Within MACE-MPA-0 (machine-learned potential), rhombohedral SnPb4Te5 (space group No. 166) ((0001) biaxial strain, ε = -1%) is found to have an energy relative to the unstrained cell of 1.150 meV/atom and a mean in-plane stress, positive in tension of -0.531 GPa. rhombohedral Al3PO7 (space group No. 160) was studied in DFT (PBEsol), where its hole mass (harmonic mean over directions) equals 2.776 m_e, its shear modulus (Hill average) equals 88.10 GPa, its Young's modulus (Hill average) equals 226.8 GPa, its elastic constant C11 equals 285.0 GPa, its elastic constant C12 equals 114.1 GPa and its elastic constant C13 equals 120.2 GPa. Within DFT (PBEsol), monoclinic ordered HgS0.5Se0.25Te0.25 (space group No. 8) is found to have a density of 9.579 g/cm³, a mean distance to the nearest neighbour of 2.627 Å, a lattice constant a of 13.44 Å, a lattice constant b of 3.976 Å, a lattice constant c of 7.108 Å and a β of the conventional cell of 101.6 °. Within MGGAC, rhombohedral ordered Cd0.4Zn0.6Se0.6Te0.4 (space group No. 160) is found to have a hole mass (harmonic mean over directions) of 0.418 m_e. cubic AlFe (space group No. 221) was studied in MACE-MPA-0 (machine-learned potential), where its volume equals 12 Å³/atom. Experiment gives it a volume of 12.32 Å³/atom (diffraction). Within r²SCAN+SOC, monoclinic ordered Ge0.5Si1.5C3 (space group No. 8) (under 10 GPa pressure) is found to have a volume of 9 Å³/atom. Within r2SCAN meta-GGA, HfTiAu2 (space group P4mm) is found to have a lowest optical phonon at the zone centre (negative if imaginary) of 96.21 cm⁻¹. Within HSE06 hybrid DFT, rhombohedral AlGa2B2N5 (space group No. 160) is found to have a volume of 9 Å³/atom. Sc2Ag3 (space group I4/mmm) was studied in DFT (PBEsol) (remark: without LO-TO splitting), where its highest zone-center phonon equals 229 cm-1. Within MS0, CdBe3STe3 (space group R3m) is found to have a volume of 23 Å³/atom. Within rMS-RPBEl, tetragonal Sn3RhLa (space group No. 107) is found to have a formation energy of -0.7 eV/atom. cubic IrW3 (space group No. 223) was studied in PET-OMAD-S (machine-learned potential), where its volume equals 15 Å³/atom. Within PET-OMAD-S (machine-learned potential), orthorhombic VTi3 (space group No. 63) is found to have a volume of 16 Å³/atom. triclinic CuC2N2S2 (space group No. 2) was studied in r²SCAN+D3(BJ) (remark: not the ground state), where its largest spin moment on one atom equals 0.536 μB. In experiments on it, the ordered moment is 0.3 μB (triclinic chain structure, for Cu, 1.4 K, powder neutron diffraction). Within MACE-MPA-0 (machine-learned potential), trigonal NaRbPH (space group No. 156) is found to have a bulk modulus of 18 GPa. 3R-TaSe2 (under +1.5% shear between [1-100] and [11-20]) was studied in TM, where its density of states within about 0.2 eV of the Fermi level equals 0.785 states/eV per atom and its mean Fermi velocity equals 2.676 10⁵ m/s. Within HSE12, monoclinic Y6As2PSb3 (space group No. 12) is found to have a computed band gap of 0.0 eV. monoclinic ordered SrHf0.5Zr0.5P2 (space group No. 10) was studied in HSE06 hybrid DFT, where its formation energy equals -1.4 eV/atom. TaAgAl (space group I4mm) (on the lattice of TaPtAl) was studied in DFT (PBEsol), where its resistivity times mean free path, ρλ (in the basal plane) equals 11.40 10⁻¹⁶ Ω m² and its resistivity times mean free path, ρλ (along c) equals 25.36 10⁻¹⁶ Ω m². monoclinic AuRb3KICl2 (space group No. 6) was studied in DFT (PBEsol), where its bulk modulus equals 14 GPa. Within DFT (PBEsol), trigonal ordered Rb3TeSe0.5S0.5 (space group No. 143) is found to have a formation energy of -1.0 eV/atom. Within HSE06 hybrid DFT, orthorhombic PbS2 (space group No. 58) is found to have a density of 5.299 g/cm³, a mean distance to the nearest neighbour of 2.373 Å, a lattice constant a of 5.418 Å, a lattice constant b of 7.021 Å, a lattice constant c of 4.470 Å and a mean distance from the S site to its first shell of neighbours of 2.070 Å. orthorhombic GaSc2P (space group No. 63) was studied in r²SCAN+D3(BJ), where its density of states within about 0.2 eV of the Fermi level equals 0.494 states/eV per atom. tetragonal ZnPt6Sc (space group No. 123) was studied in r2SCAN meta-GGA, where its lattice constant a equals 3.947 Å, its lattice constant c equals 7.829 Å, its density equals 17.44 g/cm³ and its mean distance to the nearest neighbour equals 2.760 Å.